1. cubic SrRuO3: DFT-PBE (remark: without LO-TO splitting) highest zone-center phonon frequency 560 cm⁻¹
2. ordered Ga0.125Al0.875P (R3m, no. 160), +1% biaxial strain in the (11-20) plane: DFT-PBEsol hole mass (harmonic mean over directions) 0.362 m_e, energy relative to the unstrained cell 2.181 meV/atom, mean in-plane stress, positive in tension 1.737 GPa
3. TiHfSe4 (Imma): PET-MAD-S 1.6 (machine-learned potential) bulk modulus 44 GPa
4. β-MgCl2 (P-3m1): PBE+D4 elastic constant C33 19.60 GPa, elastic constant C44 4.20 GPa, Poisson's ratio (Hill average) 0.259
5. barium strontium titanium oxide BaSrTi2O6 (Pm, no. 6): DFT-PBE mean electron effective mass 0.65 electron masses
6. GaAl3N4 (P-4m2), -2.4% biaxial strain in the (110) plane: DFT-PBEsol (remark: without LO-TO splitting) highest zone-center phonon frequency 824 cm⁻¹
7. Ba2OBr2 (Ibam, no. 72): DFT-PBE (remark: doubtful: it includes the strain energy of another functional's geometry) formation energy -2.5 eV per atom
8. WMo3S4Se4 (Cm, no. 8), +4.5% uniaxial strain along [001]: DFT (LDA) mean electron effective mass 0.68 electron masses
9. fluorite HfO2: PET-MAD-S 1.6 (machine-learned potential) volume 11 Å³ per atom [measured: volume 11.15 Å³/atom (diffraction)]
10. Mg-Pd-In compound Mg2PdIn (F-43m, no. 216): WC volume 18 Å³ per atom
11. NaLiI6O16 (P-4), at 2.5 GPa: DFT-PBE (remark: doubtful) hole mass (harmonic mean over directions) 1.792 m_e
12. Pb3S2Se (P-3m1, no. 164): DFT (LDA) volume 26 Å³ per atom
13. Li2GeMoO6 (R-3, no. 148), at 6 GPa: DFT-r2SCAN volume 9 Å³ per atom
14. tetragonal ZrOS (P4/nmm, no. 129), -1.2% biaxial strain in the (110) plane: GLLB-SC hole mass (harmonic mean over directions) 0.530 m_e
15. Nb4CN2 (I4/mmm, no. 139), -0.75% biaxial strain in the (001) plane: DFT-r2SCAN volume 12 Å³ per atom
16. ScNbH2 (Pmmm): DFT-PBEsol (remark: without LO-TO splitting) highest zone-center phonon frequency 1452 cm⁻¹
17. Cd3CTe (Pmmm, no. 47): MACE-MPA-0 (machine-learned potential) (remark: doubtful: it relaxed to a cell whose proportions differ from the given one's by over 8%) shear modulus (Hill average) 16.48 GPa, Young's modulus (Hill average) 44.61 GPa
18. Ta-Mn-Ga compound TaMnGa2 (Cmmm, no. 65): DFT-r2SCAN density of states within about 0.2 eV of the Fermi level 0.449 states/eV per atom, spin polarisation near the Fermi level 6.46 %, largest spin moment on one atom 3.189 μB
19. ZrWC (P3m1): CHGNet 0.3.0 (machine-learned potential) volume 14 Å³ per atom
20. Sr2ZrHfO6 (Amm2): DFT-r2SCAN calculated band gap 4.1 eV
21. α-LiAlO2 (R-3m), -1% biaxial strain in the (0001) plane: SevenNet-0 (machine-learned potential) volume 8 Å³ per atom [measured: unstrained LiAlO2 (P41212): volume 10.43 Å³/atom (345 K, diffraction)]
22. B1 InN, on the lattice of ZrN: DFT-PBEsol calculated smallest direct gap 1.559 eV [measured: unstrained InN (P63mc): band gap 0.7 eV (approximate)]
23. ordered Hg0.25Zn0.75O (P3m1, no. 156): MACE-MPA-0 (machine-learned potential) (remark: without LO-TO splitting) highest zone-center phonon frequency 544 cm⁻¹
24. Fe3Al (Fm-3m): MACE-MPA-0 (machine-learned potential) formation energy -0.2 eV per atom [measured: formation enthalpy -78 kJ/mol (assessed experimental data)]
25. Ti6NbN7 (R-3m): GFN1-xTB (tight binding) volume 9 Å³ per atom
26. La2Pt3Pd3 (P-4m2), -1% biaxial strain in the (100) plane: DFT-PBEsol volume 18 Å³ per atom
27. sodium vanadium oxide Na3V5O14 (P31m, no. 157): PBE+U largest spin moment on one atom 0.000 μB
28. TiNbCrN3 (P3m1): revTPSS density of states within about 0.2 eV of the Fermi level 0.353 states/eV per atom, spin polarisation near the Fermi level -14.14 %, largest spin moment on one atom 2.458 μB
29. cobalt copper silicide CoCuSi2 (Pmn2_1, no. 31): DFT-PBEsol formation energy -0.3 eV per atom
30. palladium copper arsenide PdCu3As2 (P-4m2, no. 115): SCAN (remark: doubtful: it includes the strain energy of another functional's geometry) formation energy -0.1 eV per atom
31. PbSiGe2 (P3m1): DFT-PBE (remark: doubtful: it includes the strain energy of another functional's geometry) formation energy 0.3 eV per atom
32. PtSeTe (P3m1): DFT (LDA) density of states within about 0.2 eV of the Fermi level 0.333 states/eV per atom, mean Fermi velocity 5.548 10⁵ m/s